Computed values

## CoWN2 (P63mc)
MS-PBEl results
remark: not the ground state
net magnetization: 0.66 μB per atom

## LaMnSbO6 (P312)
PBEsol+SOC results
net magnetization: 0.33 μB per atom

## CdFeSn (P4/nmm)
r²SCAN+rVV10 results
net magnetization: 0.00 μB per atom

## Mn2CoAl (F-43m), -3% biaxial strain in the (110) plane
HSE06 results
remark: doubtful: the run may have ended in a false, metastable or unconverged electronic or spin state
net magnetization: 2.01 μB per atom
expt.: unstrained Mn2CoAl (F-43m): saturation moment per atom = 0.515 μB (polycrystal, 5 K, SQUID VSM magnetisation)

## tetragonal MgMnP (#129)
PBEsol+SOC results
net magnetization: 0.71 μB per atom

## B2 CoSi, +0.5% uniaxial deformation along [001]
r2SCAN results
net magnetization: 0.47 μB per atom

## cubic SrPbFeNbO6 (#216)
HSE06 results
remark: not the ground state; doubtful: two programs disagree under PBEsol
net magnetization: 0.50 μB per atom

## ilmenite NiTiO3 (R-3)
r²SCAN0 results
remark: not the ground state
net magnetization: 0.40 μB per atom
expt.: saturation moment per atom = 0.446 μB (in a saturating field, 1.5 K, pulsed-field magnetisation)

## DyTi2Co2 (I4/mmm), +1.5% uniaxial strain along [100]
PBEsol+U+SOC results
net magnetization: 1.03 μB per atom

## AlB2-type MnB2 (#191)
MS2 results
net magnetization: 0.00 μB per atom
expt.: saturation moment per atom = 0.0833 μB (AlB2 type, bulk magnetic measurements)

## trigonal Cr2FeIr9 (#164)
PBEsol results
remark: doubtful: two programs disagree under PBEsol
net magnetization: 0.38 μB per atom

## tetragonal HfAl2Mn3 (#123), +5.4% shear deformation between [100] and [001]
HSE06 results
net magnetization: 1.84 μB per atom

## L12 MnPt3 (#221), +0.8% (110) biaxial strain
r²SCAN+rVV10 results
net magnetization: 1.16 μB per atom
expt.: unstrained MnPt3 (Cu3Au type, Pm-3m): saturation moment per atom = 1.01 μB (0 K, ordered state)

## tetragonal FeCuN (#129), 12 GPa
LDA results
net magnetization: 0.68 μB per atom

## orthorhombic RhNiCu2 (#25)
r2SCAN results
net magnetization: 0.37 μB per atom

## cubic Zr3FeO (#221)
rSCAN results
remark: not the ground state
net magnetization: 0.50 μB per atom

## ErPdCu4 (F-43m)
PBEsol results
net magnetization: 0.43 μB per atom

## hexagonal MnCoGe
LDA results
net magnetization: 0.85 μB per atom
expt.: saturation moment per atom = 0.92 μB (Ni2In type)

## orthorhombic RhPdAg4 (#47)
PBEsol+SOC results
net magnetization: 0.09 μB per atom

## rhombohedral Na3MnH6 (#148)
r2SCAN results
net magnetization: 0.20 μB per atom

## α-AuO2F6
r²SCAN+D3(BJ) results
net magnetization: 0.11 μB per atom

## L10 MnRh (#123)
r²SCAN+SOC results
net magnetization: 2.10 μB per atom

## tetragonal Pb2VO4 (#139)
TM results
net magnetization: 0.14 μB per atom

## CoPd2Al3 (P4/mmm)
r²SCAN+rVV10 results
net magnetization: 0.11 μB per atom